Computed values

crystal, space group, case, method, volume [Å³ per atom], expt.
MoSnNa2O6, No. 148, -, PBEsol, 11.7, -
Cu3Au, No. 187, -, PBEsol, 13.4, Cu3Au (Pm-3m): volume 13.08 Å³/atom (diffraction)
SrK2H2Br2, No. 123, external pressure of 8 GPa, PET-OMat-S+D3(BJ) (machine-learned potential), 23.2, -
C15b SnCu4Mg, -, uniaxially strained by -1% along [110], PBEsol, 14.0, -
PbScAsI2, No. 187, -, rVV10, 41.0, -
BiFe2AsO6, No. 146, +2% equibiaxial strain in (0001), PBEsol, 12.0, -
Hg2PbI6, No. 160, -, LDA, 34.9, -
VTaO5, No. 62, -, PBEsol, 16.5, volume 16.19 Å³/atom (diffraction)